ordered In0.75Ga0.25P (P1), neutral v(In) center (site 2 of 3), 32-atom supercell
functional: HSE06
theoretical largest eigenvalue gap in the neighborhood of the Fermi level: 1.264 eV
theoretical HOMO-LUMO energy gap ΔEHL: 0.000 eV
measured: In0.75Ga0.25P (P63mc): band gap 1.6 eV (nanostructure, 10 K, photoluminescence assigned to band-to-band emission)

PtCuAl4 (I422)
functional: r2SCAN
a-axis lattice constant: 6.080 Å
lattice constant c: 4.944 Å

ordered InAlSe1.5Te1.5, two-dimensional crystal
functional: BLYP
remark: doubtful
valence band maximum below the vacuum level: 5.0 eV

CoCuGa3 (P3m1), (11-20) surface, 4.1 Å film
functional: PBEsol
remark: doubtful: it includes the strain energy of another functional's geometry
E_surf: 1.3 J/m^2

α-bismuth ferrite, neutral v(Fe) center, 30-atom supercell
functional: PBE
net spin magnetic moment per cell: 0.000 μ_B
highest spin magnetic moment among all atomic sites: 3.549 μ_B

B2NP (R3m), Si(P) center, substitution level 1/7
functional: PBEsol
theoretical largest eigenvalue gap in the neighborhood of the Fermi level: 0.252 eV
theoretical HOMO-LUMO energy gap ΔEHL: 0.000 eV

Ga2AlPAs2 (P3m1), Te(As) center (next to 4 Ga), substitution level 1/8
functional: r2SCAN
remark: doubtful
substitution energy E_sub: 1.3 eV

Ni3Sn2Sb2 (C2/m)
functional: PBEsol
theoretical Eg: 0.0 eV

tungsten disulfide (P63/mmc), neutral Li(i) center, in the tungsten-rich limit, using a cell of 24 atoms
functional: PBE+D3(BJ)
E_form: -0.4 eV

CaFCl (P4/nmm), neutral Cl(i) center, +0.75% biaxial (001) strain, 24-atom supercell, elemental reference states
functional: MACE-MPA-0 (machine-learned potential)
E_form: 2.7 eV

MoCo2 (I41/amd), (001) biaxial strain, ε∥ = -1.2%
functional: PBE
density of electronic states g(E) within roughly 0.4 eV on either side of the Fermi level: 1.513 states/eV per atom
spin polarization near EF: -18.34 %
highest spin magnetic moment among all atomic sites: 0.669 μ_B

hcp hafnium
functional: rev-vdW-DF2
remark: doubtful
mean Fermi velocity ⟨vF⟩: 3.672 10⁵ m/s

ordered YBiSe1.5Te1.5 (Cm), two-dimensional crystal, number of layers: 2
functional: PBE0@PBE
remark: doubtful
valence band maximum below the vacuum level: 4.5 eV

Ta3Ge2Si4 (C222), (001) surface, 6.7 Å film
functional: PBE
average nearest-neighbour interatomic distance: 2.615 Å
film thickness t from the outermost nuclear positions: 4.707 Å
minimum interatomic distance: 2.602 Å

ordered Ge0.5Si2.5N4 (I-4), neutral v(Si) center (site 2 of 2), 28-atom supercell
functional: r2SCAN+D3(BJ)-ATM
net spin magnetic moment per cell: 4 μ_B
highest spin magnetic moment among all atomic sites: 0.465 μ_B

ordered CdSn0.5Ge0.5O3 (R3), neutral v(Sn) center, 40-atom supercell
functional: LDA
remark: doubtful: the moment doesn't fit the electron count, so bands are partly filled on this k-mesh
theoretical largest eigenvalue gap in the neighborhood of the Fermi level: 1.090 eV
theoretical HOMO-LUMO energy gap ΔEHL: 0.000 eV

zircon-type BNbO4
functional: PBE
formation enthalpy: -2.6 eV atom⁻¹

ordered Hf0.5Zr0.5Se1.5Te0.5 (Pm), two-dimensional crystal, 1L
functional: LDA
energy of cleavage: 0.3 J/m^2

CsBi2 (Fd-3m), Pb(Bi) center, substitution level 1/16
functional: PBEsol
substitution energy E_sub: 0.1 eV

2H-aluminum nitride, neutral H(i) center, 36-atom supercell
functional: r2SCAN
net spin magnetic moment per cell: 1 μ_B
highest spin magnetic moment among all atomic sites: 0.300 μ_B

zinc-blende BeS (F-43m)
functional: PBE
theoretical Eg: 3.1 eV
measured: band gap 5.5 eV

SnGeSeTe (Pm), sheet, 2 layers
functional: rev-vdW-DF2
remark: doubtful
conduction band minimum below the vacuum level: 4.9 eV

HfTiGe2Si2 (F222)
functional: PBE
a-axis lattice constant: 5.043 Å
cell length b: 8.644 Å
lattice constant c: 8.899 Å
theoretical density: 7.324 g/cm³
average nearest-neighbour interatomic distance: 2.646 Å
minimum interatomic distance: 2.635 Å

Mn3Si (Fm-3m), neutral Si vacancy, 32-atom cell
functional: PBEsol
remark: doubtful
average outward movement of the atoms coordinating the defect site: -0.061 Å
maximum displacement of a host atom from its unrelaxed position: 0.061 Å

TaMoS2Se2 (P3m1), As(S) center (next to 3 Ta), substitution level 1/8
functional: PBE+D3(BJ)
a-axis lattice constant: 3.291 Å
lattice constant c: 12.35 Å
mean dopant–neighbour distance over the 3 closest atoms: 2.578 Å
relative change in volume per atom: 0.334 %

ordered In0.25Al0.75As(010) slab (Cm), 8.2 Å thick
functional: HSE06@PBE
theoretical smallest direct gap: 2.148 eV

tantalum carbide, (11-20)-oriented film, with a thickness of about 8 Å
functional: PBEsol
work function: 4.0 eV

Sn8Sb4BrCl3 (R-3m)
functional: MACE-MPA-0 (machine-learned potential)
formation enthalpy: -0.3 eV atom⁻¹

Hf3C2N (Immm)
functional: PET-OMAD-S (machine-learned potential)
formation enthalpy: -1.4 eV atom⁻¹

FeOCl (P2/c), Sn substituting for Fe, 1 in 12
functional: rev-vdW-DF2
remark: doubtful: the moment doesn't fit the electron count, so bands are partly filled on this k-mesh
net spin magnetic moment per cell: 4.359 μ_B
highest spin magnetic moment among all atomic sites: 3.654 μ_B

Ag3In2Sn (P4/mmm), Cd substituting for In, 1 in 8
functional: r2SCAN
density of electronic states g(E) within roughly 0.4 eV on either side of the Fermi level: 0.318 states/eV per atom

HfSn3S8 (Cm)
functional: r2SCAN+D3(BJ)
a-axis lattice constant: 24.61 Å
cell length b: 3.649 Å
lattice constant c: 6.355 Å